Simulation summary

| Crystal | Symmetry | Case | Functional | Remark | Result | measured |
|---|---|---|---|---|---|---|
| KTlO | No. 166 | - | HSE06+D3 | - | density 6.209 g/cm3; avg. NN distance rNN 2.546 Å; lattice parameter a 3.843 Å | - |
| Ag₂LiAsTeSe₃ | No. 1 | - | EV93 | - | effective mass of electrons 0.19 mₑ | - |
| HfZrSi2O8 | I-4 | +2.4% biaxial strain in the (001) plane, other dimensions held | HSE06 hybrid DFT | - | theoretical E_gap 5.82 eV | - |
| α-AgGaO₂ | No. 166 | - | GW (G0W0 from HSE06) | - | theoretical lowest direct bandgap 3.831 eV | AgGaO2 (Pna21): band gap 2.19 eV (powder) |
| V₂MoW | No. 47 | - | HSEsol | - | volume per atom 14.0 Å^3/atom | - |
| CuCdGaS₃ | No. 8 | - | r2SCAN meta-GGA | without LO-TO splitting | highest Γ-point phonon frequency 372 cm⁻¹ | - |
| LaRh3B | Pm-3m | - | r2SCAN meta-GGA | - | density of states N(E) averaged over approximately EF ± 0.2 eV 0.698 states/eV per atom | - |
| TiNbW2N4 | Pmm2 | - | optPBE-vdW | - | theoretical E_gap 0.00 eV | - |
| AgCo₄Sn | No. 216 | - | DFT (PBEsol) | - | bulk modulus B 166 GPa | - |
| InGa₂AlAs₄ | No. 25 | - | DFT-LDA | without LO-TO splitting | highest Γ-point phonon frequency 373 cm⁻¹ | - |
| Mg3HgO4 | C2/m | - | r2SCAN meta-GGA | without LO-TO splitting | highest Γ-point phonon frequency 561 cm⁻¹ | - |
| NbWSe2Te2 | P-6m2 | - | r²SCAN+rVV10+SOC | - | density of states N(E) averaged over approximately EF ± 0.2 eV 0.660 states/eV per atom | - |